HfZrTiN3(010) slab (Imm2), 6.7 Å slab by r²SCAN -> surface formation energy 1.55 J m⁻²
chalcopyrite AgGaS2 (I-42d), Cd substituting for Ag, 12.5% Cd by GGA-PBEsol -> lattice parameter along the a axis 5.678 Å, ⟨d⟩ from the doped site to its 4 NNs 2.545 Å, volume change per atom 1.837 %
ordered GeS0.5Se0.5 (Pmc2_1), isolated sheet, 2 ML by rev-vdW-DF2 -> cleaving energy 0.49 J m⁻²
CsKH2 (R-3m), Sr substituting for Cs, 1 in 7 by PBE+D3(BJ) -> computed widest gap in the density of states around EF 2.455 eV, computed energy of the lowest unoccupied state relative to the highest occupied state 0.000 eV
Pt3SeS5 (R3), isolated sheet, 2 ML by optB88-vdW (remark: doubtful) -> electron affinity χ 5.05 eV
TaNbCN(11-20) slab (P3m1), 4.5 Å slab by r²SCAN -> work function φ 4.05 eV
Fe3Co2Pd (Cmmm) by EAM (force field) (remark: doubtful: it relaxed to a cell whose proportions differ from the given one's by over 8%) -> K0 184 GPa
ordered GeS0.2Se0.4Te0.4(010) slab (Cm), 8.0 Å slab by HSEsol -> computed bandgap 1.13 eV
Fe2CoNi (P4/mmm) by PW91 -> density of states N(E) averaged over approximately EF ± 0.4 eV 0.988 states/eV per atom, spin polarization P close to the Fermi level -68.67 %, maximum site-projected spin moment 2.650 Bohr magnetons
BiSbSeTe2 (C2/m), isolated sheet, 3 ML by PBE+D3(BJ) -> average nearest-neighbor distance 2.990 Å, height difference Δz between the highest and lowest atoms 26.89 Å, mean interlayer spacing ⟨d⟩ 9.873 Å
B2Al3P4As (R3m), substitutional Si on the P site (site 2 of 4), 1 out of 16 by GGA-PBEsol -> ΔE_sub 0.63 eV
LiNbS3(11-20) slab (R3c), 12.6 Å slab by GGA-PBE -> ionisation energy 6.09 eV
AuCuFe2Bi2(001) slab (P-4m2), 15.2 Å slab by GGA-PBE -> average nearest-neighbor distance 2.713 Å, height difference between the highest and lowest nuclei in the film 12.81 Å, shortest interatomic distance 2.634 Å
WSSe (R3m), isolated sheet, 3 ML by r2SCAN+rVV10 (remark: doubtful) -> electron affinity χ 5.13 eV
ZrSnH3 (Cmcm) by PET-MAD-S 1.6 (machine-learned potential) -> E_form -0.22 eV atom⁻¹
KB3H3 (Fm-3m), substitutional Na on the K site, 1 out of 8 by LDA -> computed widest gap in the density of states around EF 4.801 eV, computed energy of the lowest unoccupied state relative to the highest occupied state 4.801 eV
ZrPtSe4 (P2/m), isolated sheet, 3 ML by LDA (remark: doubtful: the cells may differ in a second way, such as a distortion that only some of them made, so their differences needn't come from the stated change) -> ionisation energy 5.38 eV
BaCl2, (110)-oriented slab, around 10 Å in thickness by HSE06@PBE -> ionisation energy 7.23 eV
ordered GeSe0.5Te0.5 (P2_1/m), isolated sheet, layer count 1 by LDA -> cleaving energy 0.52 J m⁻²
BaTlSiH (P3m1) by PET-MAD-S 1.6 (machine-learned potential) -> V/N 24.2 Å³ per atom
Ag2PdSn(010) slab (P2_1/m), 7.0 Å slab by GGA-PBEsol -> work function φ 4.69 eV
SrAuSi3(100) slab (I4mm), 8.8 Å slab by LDA (remark: doubtful: it includes the strain energy of another functional's geometry) -> surface formation energy 1.02 J m⁻²
InGa5S6, isolated sheet by GGA-PBEsol (remark: doubtful) -> electron affinity χ 3.88 eV
PtNi3 (P4/mmm) by EAM (force field) -> V/N 11.6 Å³ per atom
LiMnAs (P4/nmm) by revPBE (remark: not the ground state) -> density of states N(E) averaged over approximately EF ± 0.4 eV 0.611 states/eV per atom, spin polarization P close to the Fermi level -25.72 %, maximum site-projected spin moment 1.734 Bohr magnetons [measured: LiMnAs (tetragonal, antiferromagnetic, P4/nmm): ordered moment = 3.72 μB (for Mn, 1.6 K, neutron powder diffraction)]
FeRu3, (0001)-oriented slab, around 8 Å in thickness by GGA-PBEsol (remark: doubtful) -> density of states N(E) averaged over approximately EF ± 0.2 eV 1.327 states/eV per atom
Si4CGe3 (Amm2), S substituting for C, 1 in 4 by r²SCAN -> density of states N(E) averaged over approximately EF ± 0.4 eV 0.076 states/eV per atom
ordered Ta0.5Nb0.5N (Imm2) by GGA-PBEsol -> V/N 10.6 Å³ per atom
ordered Hf0.25Zr0.75O2 (P-4m2), neutral O vacancy (site 3 of 4), 48-atom supercell, referenced to the pure elements by GGA-PBE -> defect formation enthalpy ΔHf 6.08 eV
GaB2As3 (Cmc2_1) by GGA-PBEsol -> lattice parameter along the a axis 10.71 Å, b-axis length 6.190 Å, length of lattice vector c 5.869 Å, mass density 5.395 g/cm³, average nearest-neighbor distance 2.139 Å, shortest interatomic distance 2.083 Å
LaLuO3(001) slab (P2_1/m), 13.3 Å slab by r²SCAN -> electron affinity χ 0.97 eV
HfTi2N3(10-10) slab (P-3m1), 5.4 Å slab by GGA-PBE -> surface formation energy 2.57 J m⁻²